Computed values

With SevenNet-0 (machine-learned potential), we obtain for VSr<sub>3</sub>PO<sub>8</sub> in R3m, no. 160 (remark: without LO-TO splitting) a highest phonon wavenumber at q = 0 (without LO–TO splitting) of 992 cm-1. Calculations on double perovskite YNaCs<sub>2</sub>Cl<sub>6</sub> with DFT (PBEsol) (remark: without LO-TO splitting) yield a highest phonon wavenumber at q = 0 (without LO–TO splitting) of 284 cm-1. When YNaCs2Cl6 (Fm-3m) is measured, the highest zone-centre phonon is 285 cm⁻¹ (Raman spectroscopy). With r2SCAN+D3(BJ)-ATM, we obtain for the indium tungsten oxide In<sub>6</sub>WO<sub>12</sub> in R-3, no. 148 (remark: without LO-TO splitting) a highest phonon wavenumber at q = 0 (without LO–TO splitting) of 823 cm-1. Calculations on Sc2PdAl3 in R-3m with HSE12s (remark: without LO-TO splitting) yield a highest phonon wavenumber at q = 0 (without LO–TO splitting) of 436 cm-1. Calculations on SnMoS4 in Amm2 with r2SCAN+D3(BJ) (remark: without LO-TO splitting) yield a highest phonon wavenumber at q = 0 (without LO–TO splitting) of 392 cm-1. With DFT (PBEsol), we obtain for the zinc tin oxide Zn<sub>2</sub>SnO<sub>4</sub> in Cmmm, no. 65 (remark: without LO-TO splitting) a highest phonon wavenumber at q = 0 (without LO–TO splitting) of 636 cm-1. When Zn2SnO4 (inverse spinel, Fd-3m) is measured, the highest zone-centre phonon is 667 cm⁻¹ (ceramic, 300 K, Raman spectroscopy). Calculations on the zirconium cobalt silicide ZrCoSi<sub>2</sub> in R-3m, no. 166 with HSEsol (remark: without LO-TO splitting) yield a highest phonon wavenumber at q = 0 (without LO–TO splitting) of 421 cm-1. Calculations on the ruthenium zinc silicide Ru<sub>6</sub>ZnSi in P4/mmm, no. 123 (same cell size and shape as Fe<sub>6</sub>ZnSi) with PET-OMat-S (machine-learned potential) (remark: doubtful: it relaxed to a cell whose proportions differ from the given one's by over 8%; without LO-TO splitting) yield a highest phonon wavenumber at q = 0 (without LO–TO splitting) of 414 cm-1.